C8H10ClN3O2 (P-1): theory against experiment

Volume: calculated: r2SCAN+rVV10 9.52 Å³/atom | lab: 9.83 Å³/atom (100 K, diffraction)